DFT results

orthorhombic Sc4Al3N7 (Immm) (under biaxial strain of -2.4% in the (001) plane) was studied in DFT-PBEsol, where its calculated band gap equals 0.21 eV. orthorhombic TiTaCo3Al3 (Pmm2) (at 3 gigapascals) was studied in DFT-PBEsol, where its calculated band gap equals 0.00 eV. monoclinic Ir2Al9 (P2_1/c) was studied in AM05, where its calculated band gap equals 0.00 eV. monoclinic ordered Ge0.75Si0.25O2 (Cc) was studied in MS2, where its calculated band gap equals 2.21 eV. Within HSE06@PBE, tetragonal germanium tetrafluoride (I4/mmm) (at 2 gigapascals) is found to have a calculated band gap of 6.25 eV. trigonal TiVS4 (P-3m1) (under biaxial strain of -2.4% in the (0001) plane) was studied in DFT (LDA), where its calculated band gap equals 0.00 eV. Within HSEsol, orthorhombic lead zirconate (Amm2) (-2.4% [100] uniaxial strain) is found to have a calculated band gap of 3.60 eV. α-cristobalite SiO2 (P41212) was studied in GLLB-SC, where its calculated band gap equals 9.83 eV. Measurements on SiO2 (amorphous) find a band gap of 8.9 eV (approximate). rhombohedral FePt2Ni4 (R-3m) (under biaxial strain of -2.4% in the (0001) plane) was studied in DFT (LDA), where its calculated band gap equals 0.00 eV. bcc tantalum (under biaxial strain of +0.5% in the (001) plane) was studied in SCAN, where its calculated band gap equals 0.00 eV. Experiment gives unstrained Ta (Im-3m) a band gap of 0 eV (a metal, no gap). Within DFT-PBEsol, cubic BaCoWSnO6 (F-43m) is found to have a calculated band gap of 0.00 eV. Within DFT-PBE, tetragonal Nb2SiN (P4/mmm) (sheared by +2.25% between the [110] and [001] axes) is found to have a calculated band gap of 0.00 eV. orthorhombic Ga3AlP2As2 (Pmm2) (+2% [001] uniaxial strain) was studied in mBJ, where its calculated band gap equals 1.95 eV. Within GFN1-xTB (tight binding), Mo6PbS8 Chevrel phase (under biaxial strain of +2.4% in the (0001) plane) is found to have a calculated band gap of 0.00 eV. Within DFT-PBEsol, tetragonal In2NP (P-4m2) is found to have a calculated band gap of 0.00 eV. orthorhombic InAl2SbAs2 (Imm2) was studied in DFT (LDA) (remark: doubtful: the gap is so narrow that the bands may be crossed or inverted), where its calculated band gap equals 0.14 eV. orthorhombic MgZn2O3 (Imm2) (under biaxial strain of +1.6% in the (001) plane) was studied in HSE06@PBE, where its calculated band gap equals 3.26 eV. When MgZn2O3 (alloy, P63mc) is measured, the band gap is 3.99 eV (film, optical transmission). BaSrZr2O6 (Amm2) was studied in HSEsol, where its calculated band gap equals 4.75 eV. hexagonal ordered W0.5Mo0.5Se2 (P-6m2) (under biaxial strain of +4.5% in the (0001) plane) was studied in PBE+D3(BJ), where its calculated band gap equals 0.40 eV. When W0.5Mo0.5Se2 (monolayer, P63/mmc) is measured, the optical gap is 1.57 eV (monolayer, 300 K, photoluminescence). cubic Ag2LiScCl6 (Fm-3m) (at 3 gigapascals) was studied in DFT (r2SCAN), where its calculated band gap equals 2.18 eV. Within SCAN, AlB2-type HfB2 (P6/mmm) (+0.8% uniaxial strain along [0001]) is found to have a calculated band gap of 0.00 eV. Measurements on unstrained HfB2 (P6/mmm) find a band gap of 0 eV (a metal, no gap). Within HSE06@PBE, rhombohedral Cd2SnGeO6 (R3) (keeping the Zn2SnGeO6 lattice) is found to have a calculated band gap of 3.35 eV. orthorhombic MgCdSSe (Pmm2) was studied in DFT (LDA), where its calculated band gap equals 1.57 eV. Within RPBE, TiTa3NbC5 (R3m) (-3% uniaxial strain along [0001]) is found to have a calculated band gap of 0.00 eV. Within HSE06@PBE, rhombohedral bismuth oxytelluride (R3m) (at 4 gigapascals) is found to have a calculated band gap of 0.59 eV. wurtzite GaSb (P63mc) was studied in B3LYP, where its calculated band gap equals 0.95 eV. When GaSb (P63mc) is measured, the band gap is 0.84 eV (nanostructure, monochromated valence EELS onset). Within HSE06@PBE, cubic cesium lead bromide (sheared by +1.8% between the [001] and [110] axes) is found to have a calculated band gap of 1.95 eV. Sc2InAlO6 (P-6m2) was studied in DFT-PBEsol, where its calculated band gap equals 2.45 eV. tetragonal ordered Ge0.2Si0.8C (I-4) ([110] axis strained by -3%, remaining dimensions unchanged) was studied in DFT-PBE, where its calculated band gap equals 1.18 eV. Within DFT (r2SCAN), rhombohedral ordered W0.5Mo0.5N (R3) is found to have a calculated band gap of 0.00 eV. A two-dimensional (2D) nanosheet of ordered W0.5Mo0.5Te2 was studied in PBE0@PBE, where its calculated band gap equals 2.21 eV. Within DFT (r2SCAN), trigonal ordered In0.5Ga0.5As (P3m1) (under biaxial strain of -0.8% in the (0001) plane) is found to have a calculated band gap of 0.20 eV. Experiment gives unstrained In0.5Ga0.5As (alloy, F-43m) a band gap of 0.81 eV.